Calculated properties

1. InGaNAs (Pm): PBEsol lowest optical phonon at the zone centre (negative if imaginary) 38.24 cm⁻¹
2. GeS (P213): HSE06 volume 23.1 Å³ per atom; vs lab value: GeS (Pnma): volume 20.48 Å³/atom (diffraction)
3. Sc2Ag4Cu2B (I4/mmm): SevenNet-0 (machine-learned potential) lowest optical phonon at the zone centre (negative if imaginary) -33.83 cm⁻¹
4. CrC4 (P4/mnc): HSE06 (remark: doubtful) magnetic moment 0.57 μB per atom
5. Ti3S5Se (P3m1): rVV10 lowest optical phonon at the zone centre (negative if imaginary) 22.35 cm⁻¹
6. Ca2AgAuO4 (C2/m): r2SCAN bulk modulus 106 GPa
7. GaAlN2 (R-3m), [0001], [1-100] shear strain component = +3%: PBEsol calculated band gap 2.11 eV
8. HfTaNbAl9 (Fmm2): r2SCAN+SOC volume 16.1 Å³ per atom